Computed values

* Ge6SiC (space group R3m, rhombohedral), (11-20) slab, 9.5 Å thick film: rev-vdW-DF2 density of states within about 0.2 eV of the Fermi level 0.197 states/eV per atom
* Zn2SnSiAs4 (space group I-42m, tetragonal): r²SCAN+D3(BJ) hole mass (harmonic mean over directions) 0.119 m_e
* MgCu2SiTe3S (space group Pc, monoclinic): DFT-HSE06 mean distance from S to its 4 nearest neighbours 2.330 Å, mean distance from Te to its 4 nearest neighbours 2.635 Å
* KAuCdS2 (space group P2/c, monoclinic), substitutional P on the S site (PS), 1 out of 12: DFT-HSE06 calculated widest gap near the Fermi level 1.522 eV, calculated gap between filled and empty levels 1.289 eV, net spin moment of the cell 1 μB, largest spin moment on one atom 0.339 μB
* In2Al3Sb5 (space group Imm2): PET-MAD-S 1.6 (machine-learned potential) shear modulus (Hill average) 24.08 GPa, Young's modulus (Hill average) 61.78 GPa, Poisson's ratio (Hill average) 0.283, Vickers hardness (empirical estimate) 3.637 GPa, longitudinal speed of sound in a polycrystal 4.053 km/s, transverse speed of sound in a polycrystal 2.231 km/s
* TaRhCu2 (space group I-4m2, tetragonal), neutral Ta vacancy (VTa), relative to the pure elements, supercell of 36 atoms: r²SCAN+SOC formation energy 1.55 eV
* CaMgPd (space group Pnma, orthorhombic), (001) slab, 12.6 Å thick film: DFT-r2SCAN calculated band gap 0.00 eV
* MgV2O6 (space group C2/m, monoclinic), substitutional Zn on the vanadium site (Zn_V), 1 out of 6: DFT-HSE06 (remark: doubtful: the run may have ended in a false, metastable or unconverged electronic or spin state) net spin moment of the cell 1 μB, largest spin moment on one atom 1.238 μB
* In2Ga4Te3Se3 (space group Cm, monoclinic): DFT (LDA) (remark: doubtful: it includes the strain energy of another functional's geometry) formation energy -0.39 eV/atom
* Sc2TiB6 (space group P6/mmm), (10-10) surface, 13.9 Å film: DFT-PBEsol surface energy 3.29 J/m2
* Nb2WSi2 (space group P4/mbm, tetragonal): vdW-DF3-opt1 density of states within about 0.4 eV of the Fermi level 0.593 states/eV per atom
* RbLiSnBr3Cl3 (space group P1, triclinic): DFT-r2SCAN formation energy -1.51 eV/atom
* MgY4Zn2Al (space group R-3m, rhombohedral), (10-10) slab, 7.3 Å thick film: DFT-r2SCAN work function 3.33 eV
* GaS (space group R-3m), Ni substituting for S, 1 in 14: DFT-r2SCAN calculated widest gap near the Fermi level 1.253 eV, calculated gap between filled and empty levels 1.253 eV [lab value: GaS (3-layer polytype, R-3m): band gap = 2.55 eV (film, room-temperature photoluminescence)]
* Y2Pt3Pd3 (space group Pmmm, orthorhombic), substitutional Ag on the Pt site (AgPt) (site 3 of 3), 1 out of 12: DFT-HSE06 density of states within about 0.4 eV of the Fermi level 0.363 states/eV per atom
* Tb2O2Te (space group I4/mmm, tetragonal): r²SCAN-L magnetic moment 2.40 μB/atom
* SnCoGe (space group F-43m): DFT-r2SCAN lattice constant a 5.891 Å, density 8.132 g/cm³, mean distance to the nearest neighbour 2.551 Å, shortest distance between two atoms 2.551 Å
* BaMnAl3 (space group Pm-3m): mBEEF density of states within about 0.4 eV of the Fermi level 0.381 states/eV per atom
* CaY2Cu (space group P4/mmm, tetragonal), (110) slab, 12.4 Å thick film: DFT-r2SCAN density of states within about 0.2 eV of the Fermi level 0.906 states/eV per atom
* NbRu2Fe (space group P4/mmm, tetragonal), (110) slab, 4.4 Å thick film: DFT (LDA) magnetic moment 0.79 μB/atom
* body-centered cubic Ta, (001) slab, 8.2 Å thick film: r²SCAN+SOC work function 3.77 eV [lab value: work function = 4.15 eV (single crystal, (001) face)]
* Y2O3, (001)-cut slab, ~13 Å thick, outermost Y replaced by Gd: v2-sregTM magnetic moment 0.70 μB/atom
* Rh4Pd (space group Immm, orthorhombic), (001) slab, 6.7 Å thick film: r²SCAN+D3(BJ) work function 4.61 eV
* Y4ScSe4 (space group I4/m): SCAN+rVV10 (remark: doubtful: it includes the strain energy of another functional's geometry) formation energy -1.71 eV/atom